Computed values

1. Cs2RbBi [P63/mmc]: r2SCAN+rVV10 (remark: without spin-orbit coupling) calculated electronic band gap 0.17 eV
2. La3RhAu5In3 [P3m1]: r2SCAN hyperbolic window width ΔE 0.00 eV, C* 15, L* 77, color coordinate a* 7, yellowness (b*) 14, lowest principal plasma energy 2.80 eV
3. wurtzite-derived N₃PZn₂: HSE06 calculated electronic band gap 4.15 eV; vs observed: band gap = 3.8 eV (powder, 295 K, diffuse reflectance)
4. cubic AuInTa₆ [F4₁32]: r2SCAN ΔH_f 0.01 eV atom⁻¹